| Formula | Symmetry | System | Theory | Remark | Result | expt. |
|---|---|---|---|---|---|---|
| antifluorite magnesium plumbide | - | - | DFT-PBE | - | polycrystalline longitudinal elastic wave velocity v_l 3.407 km/s; transverse wave speed c_T in a polycrystalline solid 1.940 km/s; Debye temperature from elastic constants 211.6 K | Debye temperature = 244 K |
| graphite (C) | P63/mmc | - | GFN1-xTB (tight binding) | - | V/N 8.5 Å3/atom | volume = 8.82 Å³/atom (diffraction) |
| monoclinic nickel aluminum fluoride (NiAlF₅) | C2/m, #12 | - | DFT (r2SCAN) | - | maximum site-projected spin moment 1.800 μ_B | - |
| monoclinic manganese vanadium molybdenum oxide (Mn₂VMoO₈) | C2/m, #12 | - | PBE+U | - | lattice constant a 10.27 angstrom; b-axis length 9.123 angstrom; lattice parameter c 7.319 angstrom; interaxial angle β in the conventional cell 106.7 degrees | - |
| monoclinic Hg₃S₂Se | C2, #5 | - | PBE+D3 | - | transverse wave speed c_T in a polycrystalline solid 1.262 km/s; Debye temperature from elastic constants 143.0 K | - |
| Sn3Ge | P3m1 | - | RPBE | - | V/N 34.3 Å3/atom | - |
| GaB3N2As2 | Pmm2 | at 8 GPa | GFN1-xTB (tight binding) | doubtful: it relaxed to a cell whose proportions differ from the given one's by over 8% | V/N 11.3 Å3/atom | - |
| tetragonal barium indium silicide (BaIn₄Si₃) | P4/mmm, #123 | - | PET-MAD-S 1.6 (machine-learned potential) | doubtful: it relaxed to a cell whose proportions differ from the given one's by over 8%; without LO-TO splitting | highest-frequency Γ mode without LO–TO splitting 293 cm^-1 | - |
| ZnS | P63/mmc | - | DFT (LDA) | - | heat of formation -0.67 eV/atom | ZnS (F-43m): formation enthalpy = -206.1 kJ/mol |
| monoclinic AsVSe₂Te₂ | P2/m, #10 | lattice fixed to that of SbVSe₂Te₂ | PBE+D3(BJ) | - | magnetization M 0.00 Bohr magnetons per atom | - |
| orthorhombic Hf₂Nb₃ intermetallic | Fmmm, #69 | - | MS2 | - | computed band gap E_g 0.00 eV | - |
| Cd5Se4Te | I-4m2 | - | PET-OMat-S+D3(BJ) (machine-learned potential) | without LO-TO splitting | highest-frequency Γ mode without LO–TO splitting 191 cm^-1 | - |
| BeZnSeTe | P3m1 | +3% biaxial strain in the (0001) plane | DFT-PBEsol | - | lattice constant a 4.075 angstrom; lattice parameter c 6.489 angstrom; calculated density 4.999 g/cc; average nearest-neighbor distance 2.430 angstrom; shortest Te nearest-neighbour distance 2.432 angstrom; distance from Te to its farthest first-shell neighbor 2.568 angstrom | - |
| SrMnSbF | P4/nmm | +1.5% biaxial strain in the (001) plane | DFT-PBEsol | - | computed band gap E_g 0.39 eV | - |
| tetragonal ordered Ge₀.₅Sn₀.₅S | P4mm, #99 | at p = 8 GPa | rev-vdW-DF2 | - | lattice constant a 4.593 angstrom; lattice parameter c 3.688 angstrom; calculated density 5.453 g/cc; average nearest-neighbor distance 2.564 angstrom; shortest S nearest-neighbour distance 2.522 angstrom; distance from S to its farthest first-shell neighbor 2.691 angstrom | - |
| cubic perovskite KMnF3 | Pm-3m | - | DFT (r2SCAN) | - | V/N 14.6 Å3/atom | volume = 14.65 Å³/atom (293 K, diffraction) |
| rhombohedral In₅Ga₂PAs₆ | R3m, #160 | - | SevenNet-0 (machine-learned potential) | - | V/N 27.4 Å3/atom | - |
| trigonal ordered Sn₀.₂₅Si₀.₇₅O₂ | P3m1, #156 | - | rigid-ion Morse (force field) | without LO-TO splitting | highest-frequency Γ mode without LO–TO splitting 1134 cm^-1 | - |
| ordered GaTe₀.₅Se₀.₂₅S₀.₂₅ | - | two-dimensional structure | DFT (LDA) | - | computed lowest direct band-gap energy E_dir 1.533 eV | - |
| rhombohedral VWCN | R3m, #160 | uniaxial strain ∥ [0001]: +2%, transverse dimensions constant | DFT-PBEsol | - | electronic DOS in a window of about ±0.2 eV centered on the Fermi energy 0.430 states/eV per atom; mean carrier speed at the Fermi energy 4.602 10⁵ m/s; ΔE vs. the undeformed cell 4.615 meV atom⁻¹; σ_uniaxial (tensile > 0) 8.029 GPa | - |
| orthorhombic tungsten diphosphide | - | biaxially strained by -2.4% in the (001) plane | DFT-PBE | - | lattice constant a 3.112 angstrom; b-axis length 10.94 angstrom; lattice parameter c 5.092 angstrom; calculated density 9.415 g/cc; average nearest-neighbor distance 2.258 angstrom; shortest W nearest-neighbour distance 2.455 angstrom | WP2 (Cmc21): a = 3.168, b = 11.165, c = 4.975 Å (295 K, X-ray diffraction, on the paper's own axes); unstrained WP2 (MoP2 type, Cmc21): density = 9.17 g/cm³ |
| cubic rubidium calcium fluoride | - | - | DFT (r2SCAN) | - | V/N 17.6 Å3/atom | volume = 17.56 Å³/atom (diffraction) |
| WMoS2Se2 | P-6m2 | -1% uniaxial strain along [1-100] | GFN1-xTB (tight binding) | doubtful: it relaxed to a cell whose proportions differ from the given one's by over 8% | harmonic average of the effective mass of holes over crystal directions 1.092 m_e; ΔE vs. the undeformed cell 0.939 meV atom⁻¹; σ_uniaxial (tensile > 0) -1.646 GPa | - |
| ε-gallium telluride | - | - | HSE06@PBE | - | computed band gap E_g 0.78 eV | GaTe (layered, C2/m): band gap = 1.66 eV (300 K) |
| trigonal lead titanium bromide (PbTiBr₆) | P312, #149 | - | rev-vdW-DF2 | - | heat of formation -1.32 eV/atom | - |
| orthorhombic Si₂CGe | Pmn2₁, #31 | biaxially strained by +1.5% in the (001) plane | GFN1-xTB (tight binding) | - | V/N 16.4 Å3/atom | - |
| orthorhombic Fe₅Mn₃ intermetallic | Cmmm, #65 | - | DFT-PBE | doubtful | computed band gap E_g 0.00 eV | - |
| rhombohedral ordered Mg₀.₁₂₅Zn₀.₁₂₅Hg₀.₇₅Se₀.₁₂₅S₀.₁₂₅Te₀.₇₅ | R3m, #160 | biaxially strained by +0.75% in the (0001) plane | PET-OMat-S+D3(BJ) (machine-learned potential) | - | V/N 32.1 Å3/atom | - |
| monoclinic lithium vanadium arsenide (Li₇VAs₄) | C2/c, #15 | +3.6% shear, axes [100] and [010] | DFT-PBEsol | doubtful | harmonic average of the effective mass of holes over crystal directions 1.081 m_e | - |
| VSeTe | - | two-dimensional structure, uniaxial strain ε_yy = +1.5%, y in-plane and ⊥ shortest lattice vector | DFT-PBEsol | - | magnetization M 0.30 Bohr magnetons per atom | - |
| 3C-SiC | F-43m | - | DFT-PBE | doubtful: it includes the strain energy of another functional's geometry | E − E(P3m1) -550.6 meV atom⁻¹ | - |
| monoclinic ordered Zr₀.₅Ti₀.₅O₂ | P2/c, #13 | - | DFT (r2SCAN) | - | V/N 12.9 Å3/atom | - |